First-principles data

Within HSE06+D3(BJ), a neutral V(S) center (site 3 of 3) in In8Te2Se3S3 in Pm (periodic cell with 32 atoms) is found to have a computed maximum bandgap in the neighbourhood of the Fermi energy of 0.749 eV and a computed E_gap (HOMO-LUMO) of 0.749 eV. Within DFT-HSE06, ilmenite-type zinc metagermanate is found to have a computed maximum bandgap in the neighbourhood of the Fermi energy of 4.423 eV and a computed E_gap (HOMO-LUMO) of 4.423 eV. A neutral V(Se) center (site 1 of 2) in K2Cu3Se4O12 in P-1 (periodic cell with 42 atoms) was studied in EV93, where its computed maximum bandgap in the neighbourhood of the Fermi energy equals 1.925 eV and its computed E_gap (HOMO-LUMO) equals 0.129 eV. Within r²SCAN+SOC, 15R-SiC in R3m is found to have a computed maximum bandgap in the neighbourhood of the Fermi energy of 2.320 eV and a computed E_gap (HOMO-LUMO) of 2.320 eV. As measured, it has a band gap of 2.9 eV (15R, 300 K). A Si(B) center (site 2 of 2) in Al4B3As7 in Imm2 (1 out of 6) was studied in optB88-vdW, where its computed maximum bandgap in the neighbourhood of the Fermi energy equals 0.603 eV and its computed E_gap (HOMO-LUMO) equals 0.000 eV. Rb2CuVS4 in Fddd was studied in HISS, where its computed maximum bandgap in the neighbourhood of the Fermi energy equals 2.778 eV and its computed E_gap (HOMO-LUMO) equals 2.778 eV. A neutral Al(Na) center in Na2H4AlO4Cl in P4/nmm (periodic cell with 48 atoms) was studied in DFT-PBEsol (remark: doubtful: the cell's symmetry or starting geometry may have kept it from a lower structure), where its computed maximum bandgap in the neighbourhood of the Fermi energy equals 3.985 eV and its computed E_gap (HOMO-LUMO) equals 0.000 eV. A Hf(Sc) center in Sc2CdSe4 in I4_1/amd (1 out of 8) was studied in DFT-PBEsol, where its computed maximum bandgap in the neighbourhood of the Fermi energy equals 0.309 eV and its computed E_gap (HOMO-LUMO) equals 0.000 eV. Within DFT-HSE06, an As(Te) center (site 2 of 2) in Ge7S2Se3Te2 in Cm (1 out of 6) is found to have a computed maximum bandgap in the neighbourhood of the Fermi energy of 0.206 eV and a computed E_gap (HOMO-LUMO) of 0.000 eV. Within DFT-HSE06, a Se(O) center (3-fold site) in Bi12SnO20 in I23 (1 out of 20) is found to have a computed maximum bandgap in the neighbourhood of the Fermi energy of 3.083 eV and a computed E_gap (HOMO-LUMO) of 3.083 eV. When undoped Bi12SnO20 (I23) is measured, the band gap is 2.86 eV (powder, 295 K, diffuse reflectance). Within PBEsol+D3, a neutral V(Se) center (site 3 of 4) in CuIn5Se8 in C2 (periodic cell with 28 atoms) is found to have a computed maximum bandgap in the neighbourhood of the Fermi energy of 0.523 eV and a computed E_gap (HOMO-LUMO) of 0.523 eV. When undoped CuIn5Se8 (phase not stated) is measured, the band gap is 1.32 eV (ordered vacancy compound). A neutral V(O) center (next to 1 Sn and 3 Zn) in Zn4SnGeO8 in C2/m (periodic cell with 28 atoms) was studied in DFT-PBEsol, where its computed maximum bandgap in the neighbourhood of the Fermi energy equals 1.215 eV and its computed E_gap (HOMO-LUMO) equals 1.215 eV.